First-principles data

Calculations on ScInN₂ (R-3m) (+3% (11-20) biaxial strain) with GGA-PBEsol yield a theoretical energy gap of 1.46 eV.
With GGA-PBE, we obtain for TaVSe5 (Pm) an enthalpy of formation of -0.32 eV per atom.
With GGA-PBEsol, we obtain for GeSSe (P1) an atomic volume of 25.2 Å3/atom.
With PET-OMat-S (machine-learned potential), we obtain for Zr₂RuN₃ (P-3m1) a stiffness matrix element C44 of 157.3 GPa, a Poisson's ratio (Hill) of 0.278, a polycrystalline longitudinal elastic wave velocity vl of 7.431 km s⁻¹, a shear sound speed (polycrystalline) of 4.123 km s⁻¹ and an elastic Debye temperature θD of 611.3 K.
Calculations on wurtzite AlP with WC yield an incompressibility of 87 GPa. Experimentally, AlP (F-43m) has a bulk modulus of 95 GPa.
With DFT-LDA, we obtain for MnFePd₆ (P4/mmm) (remark: doubtful: it includes the strain energy of another functional's geometry) an enthalpy of formation of -0.09 eV per atom.
Calculations on TiW₄ (Fmmm) (+1.6% (001) biaxial strain) with GGA-PBE yield a density of states N(E) averaged over approximately EF ± 0.2 eV of 0.702 states/eV per atom, a total energy per atom referenced to zero strain of 11.64 meV per atom and an average in-plane stress (tensile positive) of 6.825 GPa.
With r²SCAN, we obtain for gamma′-Ni3Al (Pm-3m) a min. optical phonon freq. at Γ (imag. as negative) of 219.1 1/cm.
Calculations on fcc Co with GGA-PBE yield an incompressibility of 224 GPa. When Co (Fm-3m) is measured, the bulk modulus is 187 GPa (fcc).
Calculations on ZrHf₂O₆ (C222) with GGA-PBE yield an enthalpy of formation of -3.28 eV per atom.
Calculations on an ultrathin sheet of GeSe (in-plane uniaxial ε = -2%, ⊥ shortest lattice translation) with GGA-PBEsol yield a total energy per atom referenced to zero strain of 1.552 meV per atom and a uniaxial stress (tension positive) of -0.577 N/m.
With GGA-PBEsol, we obtain for Pt3Cd (Pm-3m) (remark: doubtful) an average electron speed at the Fermi level of 3.976 10⁵ m/s.
Calculations on AgNbO₃ (P4/mbm) (+1% (001) biaxial strain) with GGA-PBEsol yield a length of lattice vector a of 5.550 Å, a cell parameter along the c axis of 3.932 Å, a density ρ of 6.822 g cm⁻³, an average nearest-neighbour interatomic distance of 2.089 Å, a minimum first-shell coordination distance d_min of O of 1.966 Å and a distance from oxygen to the furthest atom in its first coordination sphere of 2.005 Å. In experiments on unstrained AgNbO3 (phase not stated), the density is 6.8 g/cm³ (theoretical (X-ray) density). In experiments on unstrained AgNbO3 (tetragonal P4/mbm), a = 5.582, c = 3.959 Å (733 K).
Calculations on In₅GaAl₂P₆Sb₂ (Pm) with GGA-PBEsol yield an atomic volume of 25.4 Å3/atom.
With DFT-LDA, we obtain for BiFe₂AlO₆ (R3) a total magnetic moment per atom of 0.00 μ_B/atom.
Calculations on cubic BaZrO₃ (Pm-3m) (at 1.5 GPa) with GGA-PBEsol yield a density ρ of 6.347 g cm⁻³, an average nearest-neighbour interatomic distance of 2.256 Å and a mean distance between the barium site and the 5 closest atoms of 2.946 Å. As measured, BaZrO3 (cubic perovskite, Pm-3m) at ambient pressure has a density of 6.24 g/cm³.
With GGA-PBEsol, we obtain for Au₃Ag₃Sn₂ (P-6m2) a density ρ of 12.98 g cm⁻³, an average nearest-neighbour interatomic distance of 2.934 Å, a length of lattice vector a of 5.968 Å, a cell parameter along the c axis of 4.776 Å and a mean distance between the silver site and the 12 closest atoms of 2.961 Å.
With GFN1-xTB (tight binding), we obtain for Pb₂SeTe (P4/mmm) (under uniaxial strain of +1.5% in the [110] direction, other dimensions fixed) a min. optical phonon freq. at Γ (imag. as negative) of -100.2 1/cm.
With GGA-PBE, we obtain for Ti₂Nb₂Co₅Ni (P4/mmm) (uniaxial strain ε = +0.75% along [110]) an atomic volume of 13.3 Å3/atom.
Calculations on PdNi (P-6m2) (antiferromagnetic order between adjacent (10-10) planes) with GGA-PBE yield a density ρ of 10.23 g cm⁻³ and an average nearest-neighbour interatomic distance of 2.627 Å.
With HSE, we obtain for Cd2Hg2SeTe3 (Cm) a theoretical minimum direct band gap of 0.248 eV.
Calculations on Ta₂O₅ (C2/m) with PET-OMat-S (machine-learned potential) yield an atomic volume of 18.6 Å3/atom. In experiments on Ta2O5 (Pmmm), the volume is 12.73 Å³/atom (diffraction).
With GGA-PBEsol, we obtain for Li₂CuO₂ (C2/c) (uniaxial strain ε = -1.5% along [100]) a density of states N(E) averaged over approximately EF ± 0.2 eV of 0.684 states/eV per atom, a total energy per atom referenced to zero strain of 0.821 meV per atom and a uniaxial tensile stress (negative in compression) of -1.717 GPa.
With GGA-PBE, we obtain for ZrSi3C2Ge2 (P3m1) an atomic volume of 15.3 Å3/atom.